According to DFT-r2SCAN, AgMgY in Pnma has a volume per atom of 23.4 Å^3/atom. In experiments on AgMgY (P-62m), the volume is 23.37 Å³/atom (diffraction).
According to r2SCAN+rVV10, Ba3Bi3In8 in Immm has a volume per atom of 31.2 Å^3/atom.
According to DFT-r2SCAN, AgF6Li2Zn in P1 has a volume per atom of 11.3 Å^3/atom.
According to DFT-r2SCAN, Bi3FeZr5 in P-62m has a volume per atom of 22.0 Å^3/atom.
According to r2SCAN+rVV10, SrSeO3 (strontium selenite) in P21/c has a volume per atom of 15.0 Å^3/atom. In experiments on SrSeO3 (P21/m), the volume is 15.29 Å³/atom (295 K, diffraction).
According to DFT-r2SCAN, Fe3Mn in P4/mmm has a volume per atom of 12.1 Å^3/atom.
At the r2SCAN+rVV10 level, AuBi2Y in P4/nmm shows a volume per atom of 25.6 Å^3/atom.
At the DFT-r2SCAN level, Ca3Ge4Pd4 in I-43m shows a volume per atom of 20.7 Å^3/atom.
At the DFT-r2SCAN level, Ba2Ge3Li in Fddd shows a volume per atom of 28.1 Å^3/atom.
According to DFT-r2SCAN, RhPdZn6 in P4/mmm has a volume per atom of 13.7 Å^3/atom.
At the DFT-r2SCAN level, AuBa2Ga4Ge3 in P-4m2 shows a volume per atom of 22.9 Å^3/atom.
According to r2SCAN+rVV10, Na2PaPo3 in C2/m has a volume per atom of 34.5 Å^3/atom.
At the r2SCAN+rVV10 level, Ni2Se2BrCl in Pmm2 shows a volume per atom of 20.1 Å^3/atom.
At the DFT-r2SCAN level, Ba4Ga3Zn in Pmm2 shows a volume per atom of 34.6 Å^3/atom.
According to DFT-r2SCAN, Ge6V6Zr in P6/mmm has a volume per atom of 14.9 Å^3/atom.
At the r2SCAN+rVV10 level, Bi2InMg2 in P21/m shows a volume per atom of 27.7 Å^3/atom.